| Formula | Space group | Case | Functional | Remark | Volume [Å³ per atom] | measured |
|---|---|---|---|---|---|---|
| GaAl₄BAs₆ | P3m1, trigonal | - | r2SCAN meta-GGA | - | 21.4 | - |
| CsMg₄SbBi₂ | P4/mmm, tetragonal | - | MACE-MPA-0+D3(BJ) (machine-learned potential) | - | 31.8 | - |
| TiRh₄Al₅ | P4/mmm, tetragonal | - | r2SCAN meta-GGA | - | 13.8 | - |
| MoAu₅ | P2/m, monoclinic | (001) plane strained biaxially by -0.8% | SevenNet-l3i5 (machine-learned potential) | - | 18.0 | - |
| Mg₂GeO₄ | Imma, orthorhombic | - | DFT (PBEsol) | - | 10.3 | Mg2GeO4 (Fd-3m): volume 10.01 Å³/atom (diffraction) |
| Na3AuTe2 | I4132 | +2.4% uniaxial strain along [111] | MACE-MPA-0 (machine-learned potential) | - | 31.4 | - |
| Ba3BiAs4 | Immm | +1.5% uniaxial strain along [001] | r2SCAN meta-GGA | - | 34.1 | - |
| C₂N₄O₄S₃ | C2/c, monoclinic | - | rVV10 | - | 14.8 | volume 15.61 Å³/atom (293 K, diffraction) |
| C₁₂H₂₄P₂Te₂ | P1̄, triclinic | - | rVV10 | doubtful: the cells may differ in a second way, such as a distortion that only some of them made, so their differences needn't come from the stated change | 10.1 | - |
| Cs₄CdSc₂Cl₁₂ | R3̄m, rhombohedral | - | r2SCAN meta-GGA | - | 29.9 | - |
| RePd₅Si | P4/mmm, tetragonal | - | PET-OMat-S (machine-learned potential) | - | 15.2 | - |
| K3Ag2AuAs2 | P1 | - | PET-OMat-S (machine-learned potential) | - | 29.0 | - |